With r²SCAN, we obtain for Pr2O2S in P-3m1 (+1% biaxial strain in the (11-20) plane) a net magnetic moment μ of 0.80 μB per atom.
Calculations on C<sub>10</sub>H<sub>6</sub>O<sub>6</sub> in C2/c (under 1 GPa) with PET-OMAD-S+D3(BJ) (machine-learned potential) (remark: without LO-TO splitting) yield a maximum zone-center phonon frequency (no LO-TO splitting) of 3209 cm-1.
With HSE06, we obtain for WAlO4 in Cmmm (-1.5% uniaxial strain along [010]) a V/N of 9.8 Å3/atom. Experimentally, unstrained WAlO4 (C2/m) has a volume of 9.78 Å³/atom (diffraction).
With optB88-vdW, we obtain for Sc<sub>3</sub>HfN<sub>4</sub> in Cmmm (-2% uniaxial strain parallel to [001]) a mean density of states in a window of roughly ±0.2 eV centred on E<sub>F</sub> of 0.145 states/eV per atom.
Calculations on BaTaO<sub>3</sub> in Pm-3m with PBEsol yield an incompressibility of 197 GPa.
Calculations on Zr<sub>3</sub>TiSe<sub>2</sub>Te<sub>6</sub> in P2/m with mBEEF yield a mean density of states in a window of roughly ±0.4 eV centred on E<sub>F</sub> of 0.290 states/eV per atom.
Calculations on Eu2ZnH6 in P-3m1 with PBEsol yield a minimum optical phonon frequency ω<sub>min</sub> at the Γ point (imaginary modes negative) of 104.7 cm-1.
With LDA, we obtain for YNi<sub>4</sub>Cd in F-43m (remark: doubtful: it includes the strain energy of another functional's geometry) an E<sub>f</sub> of -0.36 eV atom⁻¹.
Calculations on Co<sub>2</sub>PdNi<sub>4</sub> in I4mm with MACE-MPA-0 (machine-learned potential) yield a minimum optical phonon frequency ω<sub>min</sub> at the Γ point (imaginary modes negative) of 86.66 cm-1.
Calculations on V3As2 in P4/m (-4.5% biaxial strain in the (110) plane) with PBEsol+DMFT yield a calculated bandgap energy of 0.00 eV.
With PBEsol, we obtain for Pb<sub>2</sub>BiTaO<sub>6</sub> in C2/m (biaxial ε<sub>∥</sub> = -3%, (100) plane) a calculated smallest direct gap of 2.014 eV.
Calculations on LiNbO3-type zinc metatitanate (sheared by +1.5% between the [0001] and [1-100] axes) with PBEsol yield an energy difference ΔE with respect to the unstrained lattice of 0.483 meV per atom and a σ<sub>shear</sub> of 0.997 GPa.